Computed values

scandium aluminum nitride Sc4Al3N7 (R3m, no. 160)
functional: MACE-MPA-0 (machine-learned potential)
elastic-constant Debye temperature TD: 885.3 K

bismuth(III) telluride (Bi2Te3) (R-3m, no. 166)
functional: PBE+D4
remark: without LO-TO splitting
top zone-centre optical mode: 142 cm⁻¹
experimental value: highest zone-centre phonon 134 cm⁻¹ (tetradymite, Raman spectroscopy)

iridium palladium silicide IrPdSi2 (Pmn21, no. 31)
functional: PET-MAD-S 1.6 (machine-learned potential)
volume per atom: 14.4 Å³ per atom

GeSiSn2 (Pm, no. 6)
functional: PET-OMat-S (machine-learned potential)
formation enthalpy: 0.10 eV/atom

Pb2TiSnO6 (I4mm), +1.6% biaxial strain in the (001) plane, other dimensions held
functional: PBEsol
theoretical minimum direct energy gap: 2.510 eV

barium bismuth niobium oxide Ba2BiNbO6 (P4/mmm, no. 123)
functional: PBEsol
DOS within ~0.2 eV of EF: 0.131 states/eV per atom
Hill-averaged shear modulus GH: 61.60 GPa
VRH-averaged elastic modulus E: 157.9 GPa
elastic tensor component C11: 251.7 GPa
elastic tensor component C12: 71.44 GPa
elastic tensor component C13: 51.28 GPa

yttrium iron nickel nitride YFeNi4N8 (F-43m, no. 216)
functional: PBE
volume per atom: 10.1 Å³ per atom

magnesium cadmium zinc oxide Mg3CdZn4O8 (Pm, no. 6)
functional: SevenNet-0 (machine-learned potential)
volume per atom: 12.8 Å³ per atom

intermetallic Fe5Co4Ni (P4/mmm, no. 123), cell parameters taken from Fe5Co4Pt
functional: LDA
DOS within ~0.2 eV of EF: 1.008 states/eV per atom
spin polarization near the Fermi level: -65.37 %
largest single-site spin moment (m_max): 2.656 μB

silver aluminum disulfide (AgAlS2) (R3m, no. 160)
functional: PBE+D3(BJ)
formation enthalpy: -0.82 eV/atom

zinc thallium germanide ZnTlGe (P63mc, no. 186)
functional: PET-MAD-S 1.6 (machine-learned potential)
minimum optical phonon frequency ω_min at the Γ point (imaginary modes negative): 13.85 cm⁻¹

MgN4Si2Zn (Pc, no. 7), +1% equibiaxial strain in (001)
functional: PET-MAD-S 1.6+D3(BJ) (machine-learned potential)
volume per atom: 10.5 Å³ per atom

CHfMoN (R3m, no. 160), cell parameters taken from TiHfCN
functional: PBEsol
DOS within ~0.2 eV of EF: 0.360 states/eV per atom
Fermi-surface average of vF: 5.474 10⁵ m/s

intermetallic CaMnBi2 (P4/nmm, no. 129), -2% equibiaxial strain in (110)
functional: PET-OMat-S (machine-learned potential)
volume per atom: 27.2 Å³ per atom
experimental value: unstrained CaMnBi2 (P4/nmm): volume 28.05 Å³/atom (diffraction)

orthorhombic barium titanium oxide, uniaxial strain ∥ [001]: -1.5%
functional: GW (G0W0 from PBEsol)
theoretical energy band gap: 3.66 eV
experimental value: BaTiO3 (P4mm): band gap 3.3 eV (n-type)

scandium lead bismuth oxide ScPb2BiO6 (Fm-3m, no. 225)
functional: LDA
volume per atom: 13.7 Å³ per atom